crystal  symmetry  case  experimental value  method  computed bandgap [eV]
LiNiSi2O6  C2/c  -  -  r2SCAN+U  0.42
tetragonal GdNiP  I41md  -  -  DFT-r2SCAN  0.00
orthorhombic AgF4Rb2  Cmce  -  -  DFT-HSE06  2.22
tetragonal AgHgNaO2  I4mm  -  -  DFT-HSE06  0.50
KNaO  P-43m  -  -  r2SCANh  3.24
Na3PtSb  P213  -  -  DFT-HSE06  0.00
orthorhombic barium metatantalate  Pbam  -  BaTa2O6 (orthorhombic): band gap = 4.1 eV  DFT-HSE06  4.47
CaLa2HfO6  R3  -  -  DFT-HSE06  6.06
Hg2As2O3  I213  -  -  DFT-HSE06  0.00
LiPtAsS2  Cmc21  -  -  DFT-PBE  0.73
rhombohedral GaO6Pb2Sb  R3  -  -  DD-r2SCANH with spin-orbit coupling  3.00
monoclinic Br2CsCu2I  P21/m  -  -  r2SCAN+rVV10  2.29
rhombohedral As3Be4Na  R-3m  -  -  DFT-PBE  0.49
orthorhombic Cl4CsLa  Cmc21  -  -  r2SCAN0  6.97
KSn2Br5  I4/mcm  -  -  HSEsol  2.91
TlAgSe  Pnma  -  -  DD-r2SCANH with spin-orbit coupling  1.02
cubic magnesium hydride  Fd-3m  -  -  DFT-HSE06  5.49
orthorhombic AlO6Y3  Cmc21  -  -  an optimally tuned hybrid with spin-orbit coupling  7.03
tetragonal ordered In0.5Al0.5P  I-42d  -  In0.5Al0.5P (alloy, F-43m): smallest direct gap = 2.69 eV (film, 5 K)  DFT-r2SCAN  2.00
monoclinic Cs3Fe2O5  C2  -  -  r2SCAN+U  0.55
CsLuCl4  I41/a  -  -  DFT-PBE  5.36
CsMgPO4  Pnma  -  -  DFT-r2SCAN  5.28
triclinic AgAs2NaS4  P1  -  -  DFT-r2SCAN  0.90
Fe2GaAl3  P4mm  no spin  -  DFT-r2SCAN  0.22
rhombohedral FO10Sb2Ta3  R3  -  -  r2SCAN+rVV10  3.27
orthorhombic AuCsTe  Pmma  -  -  an optimally tuned hybrid with spin-orbit coupling  2.32
SrNi2Si  Pmmn  -  -  DFT-PBE  0.00
monoclinic Br2ClCrCs  Cc  -  -  r2SCAN+U  1.09
monoclinic lead hexaselenohypodiphosphate  P21/c  -  band gap = 1.88 eV (monoclinic, indirect)  HSE06+D3  2.23
CoO(OH)  Pmn21  no spin  -  r2SCAN+rVV10  1.22
tetragonal AsLuOZn  P4/nmm  -  -  DFT-HSE06  1.67
α-magnesium sulfate  -  -  -  DFT-HSE06  7.59